Simulation summary

Q: What does HSE06@PBE give for a neutral vacant oxygen site (Va(O)) (10-fold site) in ordered Hf0.75Zr0.25O2 (I-42m, #121) (cell size N_atoms = 24)?
A: The calculated largest spacing between adjacent energy levels near the Fermi level is 3.405 eV and the calculated occupied-unoccupied gap is 1.925 eV.

Q: What does HSE06@PBE give for tricadmium silicate (P4/nmm, #129)?
A: The calculated largest spacing between adjacent energy levels near the Fermi level is 2.326 eV and the calculated occupied-unoccupied gap is 2.326 eV.

Q: What does HSE06 hybrid DFT give for tetragonal scheelite bismuth orthovanadate?
A: The calculated largest spacing between adjacent energy levels near the Fermi level is 3.291 eV and the calculated occupied-unoccupied gap is 3.291 eV.

Task: estimate the AM05 result for a scandium dopant on a strontium site (Sc(Sr)) (site 2 of 2) in ordered Sr0.6Ca0.4O (C2/m, #12) (site fraction 1/9).
Answer: calculated largest spacing between adjacent energy levels near the Fermi level 3.216 eV and calculated occupied-unoccupied gap 0.000 eV

Task: estimate the DFT (PBE) result for a selenium dopant on a nitrogen site (Se(N)) (site 1 of 4) in α-silicon nitride (site fraction 1/16).
Answer: calculated largest spacing between adjacent energy levels near the Fermi level 2.619 eV and calculated occupied-unoccupied gap 0.488 eV
Measurements on undoped Si3N4 (P31c) find an optical gap of 5.6 eV (powder, diffuse reflectance edge).

Q: What does r2SCAN meta-GGA give for a neutral vacant nitrogen site (Va(N)) (site 3 of 5) in Sc3AlInN5 (Cm, #8) (cell size N_atoms = 30)?
A: The calculated largest spacing between adjacent energy levels near the Fermi level is 0.964 eV and the calculated occupied-unoccupied gap is 0.000 eV.

Task: estimate the PBE0@PBE result for a neutral tellurium antisite on the selenium site (Te(Se)) (site 2 of 2) in Ge4SSe2Te (Pm, #6) (cell size N_atoms = 32).
Answer: calculated largest spacing between adjacent energy levels near the Fermi level 1.477 eV and calculated occupied-unoccupied gap 1.477 eV

Q: What does PBE0@PBE give for a neutral tantalum antisite on the niobium site (Ta(Nb)) (site 2 of 2) in TaNb2BiO10 (Amm2, #38) (cell size N_atoms = 28)?
A: The calculated largest spacing between adjacent energy levels near the Fermi level is 3.491 eV and the calculated occupied-unoccupied gap is 3.491 eV.